Computed values

MgPb3Se2Te2 [R3m, No. 160], neutral Pb-on-Te antisite defect (next to 6 Pb), supercell size: 32 atoms | hybrid DFT (HSE06) (remark: doubtful: the moment doesn't fit the electron count, so bands are partly filled on this k-mesh) | calculated widest gap near the Fermi level 0.228 eV | calculated gap between filled and empty levels 0.000 eV | net spin moment of the cell 1.752 μB | largest spin moment on one atom 0.527 μB
Hf3SSe2Te3, neutral Se-on-S antisite defect in a sheet, supercell size: 36 atoms | HSE12 | calculated widest gap near the Fermi level 0.295 eV | calculated gap between filled and empty levels 0.295 eV
Li4O5U [I4/m, No. 87], H substitutional on O (next to 5 Li and 1 U), sublattice concentration 1/20 | r²SCANh | calculated widest gap near the Fermi level 1.862 eV | calculated gap between filled and empty levels 0.819 eV | net spin moment of the cell 1 μB | largest spin moment on one atom 1.097 μB
GeMgSr [Pnma, No. 62] | hybrid DFT (HSE06) | calculated widest gap near the Fermi level 0.428 eV | calculated gap between filled and empty levels 0.428 eV
AgInSnTe4 [I-4, No. 82], Cl substitutional on Te, sublattice concentration 1/20 | r²SCAN+D3(BJ)-ATM (remark: doubtful: a missing or small moment may come from starting with too little spin, or none) | calculated widest gap near the Fermi level 0.723 eV | calculated gap between filled and empty levels 0.000 eV
S4SiSr2 [Ama2, No. 40], neutral Si vacancy defect, supercell size: 28 atoms | DFT (LDA) | calculated widest gap near the Fermi level 1.669 eV | calculated gap between filled and empty levels 1.669 eV; vs lab value: S4SiSr2 (P21/m): optical gap 4.35 eV (roughly, the onset of absorption, at an unstated temperature, by diffuse reflectance, on a powder)
MgCd2Zn3O6 [Pm], In substituting for Cd (site 1 of 2), 1 in 4 | DFT-PBEsol | calculated widest gap near the Fermi level 0.320 eV | calculated gap between filled and empty levels 0.000 eV
AlGaSb2 [C222, No. 21] | DD-RSH-CAM | calculated widest gap near the Fermi level 1.223 eV | calculated gap between filled and empty levels 1.223 eV
Cu2MgS4Si [Pmn21, No. 31], As substitutional on Cu, sublattice concentration 1/8 | r²SCANh | calculated widest gap near the Fermi level 2.265 eV | calculated gap between filled and empty levels 2.265 eV; vs lab value: undoped Cu2MgS4Si (Pmn21): band gap 3.2 eV (powder, UV/Vis/NIR diffuse reflectance)
Al6AsSb5 [Cm, No. 8] | hybrid DFT (HSE06) | calculated widest gap near the Fermi level 1.541 eV | calculated gap between filled and empty levels 1.541 eV
Si2C3 [Cm], neutral Si vacancy (site 4 of 4), 50-atom cell | HSE12 | calculated widest gap near the Fermi level 0.912 eV | calculated gap between filled and empty levels 0.912 eV | net spin moment of the cell 2 μB | largest spin moment on one atom 0.386 μB
AlIn4P2Sb3 [P1, No. 1], neutral Sb vacancy defect (site 3 of 3), supercell size: 30 atoms | hybrid DFT (HSE06) | calculated widest gap near the Fermi level 0.381 eV | calculated gap between filled and empty levels 0.000 eV